Simulation summary

Crystal, Space group, Case, Method, Remark, Result, experiment
orthorhombic MgCN2, Pnma, -, r²SCAN, -, calculated largest gap near EF 4.912 eV; calculated ε(lowest unoccupied) − ε(highest occupied) 4.912 eV, -
GaAl2BAs4, Pmm2, "neutral B-on-Ga antisite, 64-atom cell", B3PW91, -, calculated largest gap near EF 1.817 eV; calculated ε(lowest unoccupied) − ε(highest occupied) 1.817 eV, -
wurtzite GaP, P63mc, -, evGW@r²SCAN, -, calculated largest gap near EF 2.274 eV; calculated ε(lowest unoccupied) − ε(highest occupied) 2.274 eV, "GaP (P63mc): band gap 2.19 eV (nanostructure, film, 10 K, photoluminescence excitation)"
perovskite LaInO3, -, "rhenium substituting for indium (Re_In), substitution level 1/8", DD-RSH-CAM, -, calculated largest gap near EF 2.162 eV; calculated ε(lowest unoccupied) − ε(highest occupied) 1.953 eV; net spin magnetisation per cell 2 μB, -
orthorhombic IOF3, P212121, "tin substituting for iodine (Sn_I), 12.5% Sn-doped", r²SCANh, -, calculated largest gap near EF 2.550 eV; calculated ε(lowest unoccupied) − ε(highest occupied) 1.897 eV; net spin magnetisation per cell 1 μB; largest atomic spin magnetic moment 0.210 μB, -
Pb3O4, P42/mbc, "Cu substituting for Pb (3-fold site), 1 in 12", HSE, -, calculated largest gap near EF 2.230 eV; calculated ε(lowest unoccupied) − ε(highest occupied) 2.230 eV; net spin magnetisation per cell 1 μB; largest atomic spin magnetic moment 0.735 μB, "undoped Pb3O4 (red lead, P42/mbc): band gap 2.25 eV"
MgTaRuIr, F-43m, "neutral Ta-on-Ru antisite, 32-atom cell", HSE, -, calculated largest gap near EF 0.294 eV; calculated ε(lowest unoccupied) − ε(highest occupied) 0.294 eV, -
tetragonal ZnBr2, P42/nmc, "gallium substituting for zinc (Ga_Zn), substitution level 1/8", r²SCAN+D3(BJ), -, calculated largest gap near EF 1.883 eV; calculated ε(lowest unoccupied) − ε(highest occupied) 0.000 eV, -
rhombohedral YInSe3, R3c, "neutral yttrium vacancy defect (Vac_Y), cell size N_atoms = 30", DD-r²SCANH, -, calculated largest gap near EF 1.105 eV; calculated ε(lowest unoccupied) − ε(highest occupied) 1.105 eV; net spin magnetisation per cell 1 μB; largest atomic spin magnetic moment 0.309 μB, -
monoclinic CaY2Se4, P2/m, -, GGA-PBEsol, -, calculated largest gap near EF 0.987 eV; calculated ε(lowest unoccupied) − ε(highest occupied) 0.987 eV, -
roquesite (CuInS2), -, "platinum substituting for copper (Pt_Cu), 10% Pt-doped", HSE, -, calculated largest gap near EF 0.474 eV; calculated ε(lowest unoccupied) − ε(highest occupied) 0.000 eV, undoped CuInS2 (I-42d): band gap 1.53 eV (bulk)
monoclinic InGa4N5, Cm, "neutral gallium vacancy defect (Vac_Ga) (site 1 of 4), cell size N_atoms = 30", CAM-B3LYP, doubtful, calculated largest gap near EF 2.798 eV, "InGa4N5 (alloy, P63mc): band gap 2.58 eV (film, 51 nm, band-edge photoluminescence peak)"
Mg3ZnO4, Imm2, "Ga substituting for Zn, 1 in 8", r²SCAN, -, calculated largest gap near EF 2.995 eV; calculated ε(lowest unoccupied) − ε(highest occupied) 0.000 eV, -
MgMoO4, Cmcm, -, HSE, -, calculated largest gap near EF 5.632 eV; calculated ε(lowest unoccupied) − ε(highest occupied) 5.632 eV, "MgMoO4 (C2/m): band gap 4.97 eV (single crystal, optical absorption edge)"
orthorhombic ScInN2, Pmma, "arsenic substituting for nitrogen (As_N) (next to 5 In and 1 Sc), substitution level 1/16", HSE, -, calculated largest gap near EF 1.126 eV; calculated ε(lowest unoccupied) − ε(highest occupied) 1.126 eV, -
monoclinic Cs2Hg3Se4, C2/m, -, PBEsol0, -, calculated largest gap near EF 2.739 eV; calculated ε(lowest unoccupied) − ε(highest occupied) 2.739 eV, Cs2Hg3Se4 (Ibam): band gap 2.6 eV